| Formula | Symmetry | Case | Functional | Remark | Highest zone-center phonon frequency [cm⁻¹] | measured |
|---|---|---|---|---|---|---|
| Hf3TiCN3 | Pm-3m, cubic | - | DFT-r2SCAN | without LO-TO splitting | 611 | - |
| TaW3Ru2 | Cmm2, orthorhombic | - | PET-MAD-S 1.6 (machine-learned potential) | without LO-TO splitting | 205 | - |
| Ag2Au3Zn | P4/mmm, tetragonal | - | DFT-PBEsol | without LO-TO splitting | 180 | - |
| FeGa | Cmcm, orthorhombic | - | DFT-HSE06 | not the ground state; without LO-TO splitting | 275 | - |
| NiSc | Cmcm, orthorhombic | - | DFT-r2SCAN | without LO-TO splitting | 244 | - |
| BeCd4S2Se3 | R3m, rhombohedral | - | PET-OMat-S (machine-learned potential) | without LO-TO splitting | 536 | - |
| Ti2Zn2C | R-3m, rhombohedral | - | MACE-MPA-0 (machine-learned potential) | without LO-TO splitting | 535 | - |
| Cs2SeI4 | I4/mmm, tetragonal | - | DFT (LDA) | without LO-TO splitting | 156 | - |
| MgCd2Zn2O5 | R3m | - | DFT-PBEsol | without LO-TO splitting | 603 | - |
| Hf3C2F | P-3m1, trigonal | in the Hf3C2N lattice | DFT-r2SCAN | without LO-TO splitting | 680 | - |
| NbAu | Cmme | - | DFT-PBEsol | without LO-TO splitting | 240 | - |
| Ir2Cu2Rh | C2/m, monoclinic | - | PET-OMat-S (machine-learned potential) | without LO-TO splitting | 249 | - |
| Zr2CdZn6 | P6/mmm | - | PET-OMAD-S (machine-learned potential) | without LO-TO splitting | 220 | - |
| Ti3ReNi2 | P4/mmm, tetragonal | uniaxial [100] strain of +1.5% | DFT-HSE06 | without LO-TO splitting | 338 | - |
| TiPtHg | P4/nmm, tetragonal | +3.6% [100]/[001] shear strain | DFT-r2SCAN | without LO-TO splitting | 259 | - |
| Ti2Ni | I4/mmm, tetragonal | +2.4% biaxial strain parallel to (001), zero out-of-plane strain | EAM (force field) | without LO-TO splitting | 250 | - |
| OsIn3 | P4_2/mnm, tetragonal | - | DFT-HSE06 | without LO-TO splitting | 234 | - |
| PbTe | P63/mmc | +2.4% biaxial strain in the (11-20) plane | rev-vdW-DF2 | without LO-TO splitting | 99 | unstrained PbTe (Fm-3m): highest zone-centre phonon = 31.69 cm⁻¹ (300 K, zone-centre TO phonon) |
| AlPbP | P3m1, trigonal | - | DFT-PBEsol | without LO-TO splitting | 455 | - |
| SrMnCuP2 | I-4m2, tetragonal | - | DFT-PBEsol | not the ground state; without LO-TO splitting | 326 | - |
| indium(II) telluride | R3m, rhombohedral | -4.5% isotropic strain within the (0001) plane | r2SCAN+D3(BJ) | without LO-TO splitting | 219 | - |
| AgAl4 | R-3m, rhombohedral | uniaxial [11-20] strain of +1% | DFT-HSE06 | without LO-TO splitting | 330 | - |
| SiGeCl4 | Pmn21 | +3% biaxial strain in the (100) plane | rVV10 | without LO-TO splitting | 569 | - |
| MgZnSeS | P1 | -1.2% biaxial strain in the (001) plane | DFT-r2SCAN | without LO-TO splitting | 358 | - |